1. Mg3SeTe2 (P-3m1): PET-OMat-S (machine-learned potential) atomic volume 24.7 Å³ per atom
2. NiAs-type CrTe: LDA atomic volume 20.5 Å³ per atom; vs measured: volume 21.31 Å³/atom (diffraction)
3. SrPd2Si2 (I4/mmm): PET-OMAD-S (machine-learned potential) atomic volume 18.1 Å³ per atom
4. AlCoPtNi (Pmmm), uniaxial strain ∥ [001]: +2%: PET-OMat-S (machine-learned potential) atomic volume 12.7 Å³ per atom
5. tetradymite-type Sb2SeTe2: PBE+D4 atomic volume 30.2 Å³ per atom; vs measured: volume 30.32 Å³/atom (302 K, diffraction)
6. Hf3Ti2NbN6 (Amm2), +3% uniaxial strain along [100]: PET-MAD-S 1.6 (machine-learned potential) atomic volume 11.2 Å³ per atom
7. AlSc2N3 (P-3m1): r2SCAN atomic volume 10.4 Å³ per atom
8. FeI3O9 (P63): PBE (remark: not the ground state) atomic volume 15.7 Å³ per atom
9. CdZnS2 (R3m), -1% biaxial strain in the (10-10) plane: PBEsol atomic volume 21.7 Å³ per atom
10. ScGe2SbTe5 (P3m1), (0001) biaxial strain, ε = -2%: LDA atomic volume 27.1 Å³ per atom
11. lonsdaleite-type Sn: PET-OMat-S (machine-learned potential) atomic volume 36.8 Å³ per atom; vs measured: Sn (I41/amd): volume 27.06 Å³/atom (298 K, diffraction)
12. Y3Sc2AlN6 (Cm): PBEsol atomic volume 12.4 Å³ per atom
13. NbGa2 (P6/mmm): PET-OMAD-S (machine-learned potential) atomic volume 15.7 Å³ per atom
14. TiSiO4 (Cmmm), uniaxial strain ∥ [001]: +1%: rigid-ion Morse (force field) atomic volume 9.4 Å³ per atom
15. orthorhombic NiSi (Pnma), (001) biaxial strain, ε = -1.2%: PBEsol atomic volume 11.7 Å³ per atom; vs measured: unstrained NiSi (Pnma): volume 12.09 Å³/atom (diffraction)
16. WP (P-6m2): PBE atomic volume 14.7 Å³ per atom; vs measured: WP (Pnma): volume 14.39 Å³/atom (diffraction)
17. Sr2NbRuO6 (I4/m): PBEsol atomic volume 12.4 Å³ per atom
18. NbS (P-6m2): LDA atomic volume 14.9 Å³ per atom; vs measured: volume 15.55 Å³/atom (diffraction)
19. ordered Mg0.2Zn0.8O (R3m), (10-10) biaxial strain, ε = -1%: rigid-ion Morse (force field) atomic volume 11.6 Å³ per atom
20. ordered Cd0.25Zn0.75S0.5Te0.5 (P-4m2), (001) biaxial strain, ε = +1.6%: PBE+D3 atomic volume 25.3 Å³ per atom
21. NiP3 (Im-3): PBEsol atomic volume 14.5 Å³ per atom; vs measured: volume 14.92 Å³/atom (diffraction)
22. Ti5W3C4 (R3m), -0.5% biaxial strain in the (0001) plane: PBEsol atomic volume 12.5 Å³ per atom
23. Ba3Al2Si2 (Immm), (100) biaxial strain, ε = -3%: PET-OMAD-S (machine-learned potential) atomic volume 28.8 Å³ per atom; vs measured: unstrained Ba3Al2Si2 (Immm): volume 29.86 Å³/atom (diffraction)
24. Sr2PdO3 (Immm): WC atomic volume 14.8 Å³ per atom; vs measured: volume 15.05 Å³/atom (diffraction)
25. hexagonal WN (P-6m2): PBEsol atomic volume 10.0 Å³ per atom; vs measured: volume 10.23 Å³/atom (diffraction)
26. RbVCl3 (P63/mmc), (0001) biaxial strain, ε = +1.5%: PBE atomic volume 28.3 Å³ per atom; vs measured: unstrained RbVCl3 (P63/mmc): volume 25.77 Å³/atom (diffraction)
27. Nb2SnO6 (P-3m1), at 4 GPa: PET-MAD-S 1.6 (machine-learned potential) atomic volume 11.1 Å³ per atom; vs measured: Nb2SnO6 (C2/c) at ambient pressure: volume 12.87 Å³/atom (diffraction)
28. tetragonal perovskite PbTiO3: PBEsol (remark: doubtful: it relaxed to a cell whose proportions differ from the given one's by over 8%) atomic volume 12.7 Å³ per atom; vs measured: volume 12.68 Å³/atom (298 K, diffraction)
29. purple plague (AuAl2) (Fm-3m), -1% uniaxial strain along [111]: PET-OMAD-S (machine-learned potential) atomic volume 18.0 Å³ per atom; vs measured: unstrained AuAl2 (Fm-3m): volume 18.00 Å³/atom (diffraction)
30. In2SeS (R3m), +0.75% uniaxial strain along [0001]: PBE+D3(BJ) atomic volume 27.9 Å³ per atom
31. ordered GaP0.75As0.25 (P-4m2), (001) biaxial strain, ε = -2.4%: LDA atomic volume 19.7 Å³ per atom
32. MgBe3O4 (P3m1): PBE atomic volume 8.3 Å³ per atom